Experimentally, Y3Fe5O12 (Ia-3d) has a formation enthalpy of -4980 kJ/mol (cubic garnet, powder, 298 K, oxide melt drop solution calorimetry). Calculations on Y3Fe5O12 (space group Ia-3d) with revPBE+D3 yield a formation energy of -2.1 eV/atom.
Calculations on CeRu2Si2 (space group I4/mmm, #139) with r2SCAN+rVV10 yield a formation energy of -0.9 eV/atom.
With vdW-DF-cx, we obtain for gadolinium monosilicide (GdSi) (space group Pnma, #62) a formation energy of -0.9 eV/atom.
With RPBE, we obtain for mullite-type Bi2Fe4O9 a formation energy of -1.2 eV/atom.